{"formula": "zabuyelite (lithium carbonate)", "sg": "C2/c, No. 15", "xc": "RPBE", "εs": 5.8, "measured": "static permittivity = 4.9 (291 K, at 0.2 MHz)"}
{"formula": "tolbachite (copper(II) chloride)", "xc": "DFT-PBE", "spin moment of copper [μB]": 0.47, "measured": "ordered moment = 0.5 μB (monoclinic layered, for Cu, 2 K, neutron powder diffraction)"}
{"formula": "Co-Fe-Ga compound Co2FeGa", "sg": "Fm-3m, No. 225", "xc": "DFT-PBEsol", "heat of formation [eV/atom]": -0.23, "measured": "formation enthalpy = -103 kJ/mol, or -0.267 eV per atom (give or take 0.027, at 298 K, by direct synthesis calorimetry)"}
{"formula": "Ca2AlNbO6", "sg": "P21/c", "xc": "RPBE", "lattice parameter along the a axis [Å]": 5.448, "unit-cell parameter b [Å]": 5.520, "c [Å]": 9.456, "angle between the a and c axes [°]": 125.08, "measured": "a = 5.377, b = 5.416 Å (295 K, neutron powder diffraction, on the paper's own axes)"}
{"formula": "Tl3VS4 (thallium vanadium sulfide)", "sg": "I-43m, No. 217", "xc": "r²SCANh", "heat of formation [eV/atom]": -0.75}
{"formula": "FeOCl (iron oxychloride)", "sg": "Pmmn, No. 59", "case": "on the r2SCAN+U+rVV10 structure", "xc": "G0W0 from r²SCAN+U with spin-orbit coupling", "calculated band gap [eV]": 3.43, "measured": "band gap = 1.9 eV"}
{"formula": "Zn2P2S6", "sg": "C2/m", "xc": "r²SCAN-L", "lattice parameter along the a axis [Å]": 5.973, "unit-cell parameter b [Å]": 10.351, "c [Å]": 6.949, "angle between the a and c axes [°]": 106.50, "measured": "a = 5.98, b = 10.347, c = 6.806 Å (295 K, powder XRD, on the paper's own axes)"}
{"formula": "α-FeP4", "sg": "P21/c", "case": "on the r2SCAN structure", "xc": "LAK", "calculated smallest valence-to-conduction band separation at the same k-point [eV]": 1.60, "measured": "band gap = 0.32 eV (monoclinic, 300 K, thermal gap, twice the resistivity activation energy, resistivity vs temperature)"}